{"compound": "InAl3As4", "space_group": "Amm2", "method": "r²SCAN", "volume [A^3/atom]": 24.2}
{"compound": "rhombohedral Sb2SSeTe", "space_group": "R3m, No. 160", "system": "sheet, thickness 1 layer", "method": "r2SCAN+D3(BJ)", "remark": "doubtful", "conduction band minimum below the vacuum level [eV]": 4.87}
{"compound": "monoclinic MgC4H4O4", "space_group": "C2, No. 5", "system": "Vac_O^× (site 1 of 2), supercell size: 26 atoms, reference: pure elements", "method": "PBE", "remark": "doubtful: it includes the strain energy of another functional's geometry", "E_form [eV]": 4.72}
{"compound": "monoclinic ordered In0.6Al0.4P", "space_group": "Cm, No. 8", "system": "O_i^×, simulation box of 30 atoms", "experiment": "In0.6Al0.4P (alloy, P63mc): band gap 2.23 eV (nanostructure, 300 K, photoluminescence)", "method": "HSE06@PBE", "calculated widest DOS gap near the Fermi level E_F [eV]": 1.938, "calculated HOMO-LUMO gap [eV]": 1.938}